Simulation summary

Rb₂LiVS₄ (Fddd) (at 300 K) was studied in r²SCAN+rVV10, where its lattice thermal conductivity (a) equals 0.79 W/(m K), its lattice thermal conductivity (b) equals 0.46 W/(m K) and its lattice thermal conductivity (c) equals 0.42 W/(m K).

Within r²SCAN+rVV10, CrSBr (Pmmn) (at 600 K) is found to have a cubic forces at classical thermal displacements percent of harmonic of 22, a four phonon percent of heat carrying phonons scattering of 18 and a tunnelling percent of conductivity of 2.

Within r²SCAN + SOC, BaSr₃Si₂ (Pmc2₁) (remark: The undoped crystal's own electrons and holes change the coefficient by 10 μV/K or more up to 10¹⁹ per cm³ at 600 K and up to 10²⁰ at 900 K, and the second set's often at heavier doping and lower temperature too. Those values, of which some even have their sign reversed, hang on the gap, and on giving electrons and holes the same relaxation time. r2SCAN usually makes a gap too narrow. HSE06 gives these bands a gap of 0.56 eV) is found to have a undoped Seebeck coefficient with scattering by density of states (300 K) of -408 μV/K, a undoped Seebeck coefficient with scattering by density of states (600 K) of -251 μV/K and a undoped Seebeck coefficient with scattering by density of states (900 K) of -194 μV/K.

Free carriers (electrons) in Na₂PdF₄ (P2₁/c) was studied in HSE06 + SOC (remark: The electrons are so heavy that they may hop rather than move in bands, which the calculation assumes), where its Seebeck coefficient at 900 K (doping 1e+18 per cm³) equals -866 μV/K, its Seebeck coefficient at 900 K (doping 1e+19 per cm³) equals -667 μV/K, its Seebeck coefficient at 900 K (doping 1e+20 per cm³) equals -468 μV/K and its Seebeck coefficient at 900 K (doping 1e+21 per cm³) equals -267 μV/K.

CdSbP (C2) was studied in r²SCAN+rVV10 and r²SCAN (remark: signs depend on the cell's orientation), where its piezoelectric stress coefficient (e14) equals -0.01 C/m², its piezoelectric stress coefficient (e16) equals -0.05 C/m², its piezoelectric stress coefficient (e21) equals -0.31 C/m², its piezoelectric stress coefficient (e22) equals 0.05 C/m², its piezoelectric stress coefficient (e23) equals -0.55 C/m² and its piezoelectric stress coefficient (e25) equals 0.31 C/m².

NiAl2O4 (P4122) was studied in r²SCAN+U and HSE06, where its strongest infrared line equals 473 cm-1, its strongest infrared line's intensity equals 897 km/mol, its total infrared intensity equals 4891 km/mol and its highest polar longitudinal frequency equals 855 cm-1.

double perovskite Ba₂ErSbO₆ was studied in r²SCAN, where its electronic permittivity equals 3.96, its ionic permittivity equals 16.5, its refractive index equals 1.99, its birefringence equals 0.000, its reflectance below the gap equals 0.110 and its electronic polarisability equals 17.5 Å³ per formula unit.

Within r²SCAN, Mg₂SeS (P3m1) is found to have a rms displacement along one axis at 0 K (Mg) of 0.060 Å, a rms displacement along one axis at 0 K (Se) of 0.046 Å and a rms displacement along one axis at 0 K (S) of 0.055 Å.

TiAs2 (Pnnm) was studied in r²SCAN, where its highest phonon energy equals 38 meV.

Within r²SCAN, AlB2-type TiB₂ (P6/mmm) is found to have a highest phonon energy of 110 meV.

Within r²SCAN+U, MgCoPdO₄ (Imma) (at 300 K) is found to have a lattice thermal conductivity (a) of 23 W/(m K), a lattice thermal conductivity (b) of 30 W/(m K) and a lattice thermal conductivity (c) of 20 W/(m K).

Within r²SCAN, CdO (P63mc) (remark: without LO-TO splitting) is found to have a highest zone-center phonon frequency of 464 cm⁻¹. In the lab, CdO (rocksalt, Fm-3m) shows a highest zone-centre phonon of 262 cm⁻¹ (infrared measurements).

Sr₂MnGe₂O₇ (P-42₁m) was studied in r²SCAN+U, where its rms displacement at 298 K (O, c) equals 0.099 Å and its rms displacement at 298 K (O, perpendicular to c) equals 0.136 Å.

Within r²SCAN, NaNbO₂ (P6₃/mmc) is found to have an electronic permittivity of 7.78, an ionic permittivity of 2.88, a refractive index of 2.79, a birefringence of 1.345, a reflectance below the gap of 0.223 and an electronic polarisability of 7.21 Å³ per formula unit.

Within HSE06, Na2Ta4O11 (R-3c) is found to have an electronic permittivity of 4.41, a refractive index of 2.10, a birefringence of 0.057, a reflectance below the gap of 0.126 and an electronic polarisability of 25.9 Å³ per formula unit.

Within r²SCAN+U and HSE06, MgCoCr₄O₈ (F-43m) is found to have a highest polar longitudinal frequency of 728 cm-1.